Computed values

Within PBEsol, LaLu5N6 (space group C2/m) is found to have a formation energy from the elements of -1.77 eV/atom.
Within PBEsol, Cu₃Pt₂Co (space group No. 47) (+1% biaxial strain in the (001) plane) is found to have a V/N of 12.7 Å³ per atom.
Within DD-RSH-CAM, C₂H₈FN₄O₄P (space group No. 9) (-1.5% uniaxial strain along [001], other dimensions held) is found to have a computed lowest direct bandgap of 9.626 eV.
Within LDA, AgI₄ (space group No. 12) (remark: doubtful: it includes the strain energy of another functional's geometry) is found to have a formation energy from the elements of -0.40 eV/atom.
Within PBEsol, Sn2GeSi (space group R-3m) (+2.4% biaxial strain in the (11-20) plane, other dimensions held) is found to have an electronic DOS in a window of about ±0.2 eV centered on the Fermi energy of 0.149 states/eV per atom and a mean in-plane normal stress in the tension-positive convention of 2.802 GPa.
Within rev-vdW-DF2, mercury(II) telluride (space group No. 154) is found to have a mh* (harmonic average over directions) of 0.769 m_e. When HgTe (F-43m) is measured, the hole mass is 0.5 m_e.
Within TPSS, ZrAg5 (space group P4/mmm) is found to have an electronic DOS in a window of about ±0.2 eV centered on the Fermi energy of 0.478 states/eV per atom.
zinc orthosilicate-V (space group No. 74) (+3% biaxial strain in the (001) plane) was studied in PET-OMAD-S (machine-learned potential), where its elastic strain energy equals 12.66 meV/atom and its mean in-plane normal stress in the tension-positive convention equals 6.209 GPa.
SrLi₂GeSe₄ (space group No. 121) (at 0.5 GPa) was studied in LDA, where its V/N equals 22.4 Å³ per atom.
Mn3Ir (space group I4/mmm) (+1.2% biaxial strain in the (001) plane) was studied in r2SCAN (remark: doubtful), where its net magnetic moment μ equals 0.44 μB per atom.
Within r2SCAN+D3(BJ), Pt₃VSe₆Te₂ (space group No. 156) is found to have a spin polarisation near the Fermi level of 52.82 % and a highest spin magnetic moment among all atomic sites of 1.874 μB.
Within r2SCAN, FeNbF6 (space group Fm-3m) (at 4.5 GPa) is found to have a V/N of 15.3 Å³ per atom. As measured, FeNbF6 (R-3) at ambient pressure has a volume of 14.92 Å³/atom (diffraction).